Calculated properties

| Crystal | Space group | Case | Theory | Remark | Result | experiment |
|---|---|---|---|---|---|---|
| VPtSe4 | - | W-for-vanadium substitution (W(V)) in a sheet, site fraction 1/6 | r²SCAN | - | substitution energy 1.84 eV | - |
| Sr2Ca | I4/mmm | (1 1 0) slab, 5.8 Å thick film | HSE12 | - | work function 2.47 eV | - |
| monoclinic silver carbonate | - | Ir-for-Ag substitution (IrAg), doped with 12.5% iridium | HISS | doubtful: it relaxed to a cell whose proportions differ from the given one's by over 8% | computed widest gap near the Fermi level 2.074 eV; computed gap between filled and empty levels 2.074 eV; net spin moment of the cell 2 μB; largest spin moment on one atom 1.173 μB | undoped Ag2CO3 (monoclinic, P21/m): band gap = 2.36 eV (powder, UV-vis diffuse reflectance) |
| L10 NiCu | P4/mmm | - | PBEsol | - | density of states within about 0.4 eV of the Fermi level 1.543 states/eV per atom | - |
| Sr2VInAl2S8 | P-42m | - | HISS | - | bulk modulus 38 GPa | - |
| γ-magnesium orthogermanate | - | - | DD-r2SCANH | - | computed band gap 6.76 eV | Mg2GeO4 (spinel, Fd-3m): optical gap = 5.1 eV (film, spectroscopic ellipsometry) |
| SrAu2Al2 | I4/mmm | (1 0 0) slab, 4.3 Å thick film | r²SCAN | - | surface energy 1.11 J/m² | - |
| SrPdP | P2_13 | (0 0 1) slab, 12.7 Å thick film | HSE06 | - | work function 3.59 eV | - |
| AgS2 | Pa-3 | - | PET-OMAD-S (machine-learned potential) | - | volume 18.9 Å³ per atom | - |
| MgCd3Zn2Se6 | Cm | - | r²SCAN | - | volume 26.3 Å³ per atom | - |
| In2GaAlSe6 | C2/c | (110) surface, 8.7 Å film | HSE06 | - | ionization potential 6.44 eV | - |
| hafnium digermanide | Cmcm | neutral Ge-on-Hf antisite defect (GeHf), 30 atoms per supercell | PBEsol | - | mean outward shift of the defect site's first shell of neighbours 0.011 Å; largest shift of a host atom 0.078 Å | - |
| Cs3MgH5 | I4/mcm | Ag-for-Mg substitution (AgMg), site fraction 1/4 | PBEsol | - | lattice constant a 8.112 Å; lattice constant c 12.61 Å; mean distance from the doped site to its 4 nearest neighbours 1.779 Å; change in volume per atom -0.810 % | - |
| Ag3PTe4 | Pmn21 | (100) surface, 8.6 Å film | HSE03 | - | computed smallest direct gap 1.739 eV | - |
| barium titanate | P2_1/m | Sc-for-Ba substitution (ScBa), site fraction 1/6 | MACE-MPA-0 (machine-learned potential) | - | substitution energy -0.82 eV | - |
| Ca2CuZn4Ge3 | P-4m2 | - | r²SCAN | - | density of states within about 0.4 eV of the Fermi level 0.250 states/eV per atom | - |